Computed values

Crystal	Space group	Case	Theory	Remark	Calculated electronic band gap [eV]	experiment
Ta5Mo	P2/m	-	HSE06	-	0.0	-
Sn3CaBaO8	Cm, monoclinic	-	B3LYP	-	4.1	-
ZrLiRbF6	P312, trigonal	in the CsLiZrF6 lattice	HSE06	-	9.2	-
Ga2AuPt3Mg4	C2, monoclinic	(001) biaxial strain, ε = +2%	r2SCAN+SOC	-	0.0	-
TlInZnSiTe4	I222	-	HSE06	-	0.6	-
wurtzite MgO	P63mc, hexagonal	-	DD-RSH-CAM	-	7.2	MgO (Fm-3m): band gap = 7.8 eV
zinc-blende HgSe	F-43m, cubic	(111) biaxial strain, ε = -3%	PBEsol	-	0.0	unstrained HgSe (F-43m): band gap = 0.0 eV (zero-gap material)
Zr2HfC	C2/c, monoclinic	-	optB88-vdW	-	0.0	-
In3Sc2Ca	P4/mmm, tetragonal	-	HSE06	-	0.0	-
Mg2SSe	P-4m2, tetragonal	under uniaxial strain of +2.4% in the [001] direction, other dimensions fixed	DD-PBE0	-	4.2	-
NbNaF6	Fm-3m, cubic	in the InNbF6 lattice	RS-DDH	-	12.0	-
La2Se3	R-3c, rhombohedral	-	HSE06	-	3.1	La2Se3 (I-43d): band gap = 2.3 eV
SnCoCdSe4	I-4, tetragonal	-	r²SCAN	not the ground state	1.1	-
InBiO2	P63/mmc	-3.6% biaxial strain in the (11-20) plane, other dimensions held	PBEsol	-	0.0	-
In2Ga2STe3	P3m1	-3% biaxial strain in the (0001) plane	HSE06+D3(BJ)	-	1.2	-
MgZnO2	P-4m2	-1.5% biaxial strain in the (001) plane	PBEsol	-	1.6	MgZnO2 (alloy, P63mc): band gap = 4.5 eV (film)
In3AuAs2Te2	P-4m2, tetragonal	6 GPa	HSE06	-	0.2	-
GaAl2P2As	P3m1	+0.75% biaxial strain in the (0001) plane	HSE06	-	2.2	-
AlGaIr2	P4/mmm, tetragonal	-	r²SCAN	-	0.0	-
SbAlB2P4	Pm, monoclinic	-	HSE06	-	0.0	-
NiZrGe	P4/nmm, tetragonal	-	HSE06	-	0.0	-
Tl2FBr	R-3m, rhombohedral	in the Cs2FBr lattice	DD-RSH-CAM	-	4.3	-
MnNi5	Cmmm	on the lattice of TaNi5	HSE06	-	0.0	-
AlNaPH	P63mc, hexagonal	-	CAM-B3LYP	-	6.0	-
M'-type TaGdO4	-	-	r2SCAN0	-	6.8	-
ScCsSe2	R-3m, rhombohedral	-	HSE03	-	2.0	-
Zn4Ni2Y	I4/mmm, tetragonal	-	HSE06	-	0.0	-
TaPt2Cu	Pmmm	-	PBEsol	-	0.0	-
Al3As2Sb	P3m1	-	RS-DDH	-	1.3	-
ScBr3	R-3, rhombohedral	-	evGW@r2SCAN	-	6.6	optical gap = 3.5 eV (p to d band edge, approximate, optical absorption)
chalcopyrite AlGaN2	-	(100) biaxial strain, ε = +1.6%	HSE06	-	4.1	-
GaZnNO	Pmc21, orthorhombic	in the ZnAlNO lattice	B3PW91	-	3.2	-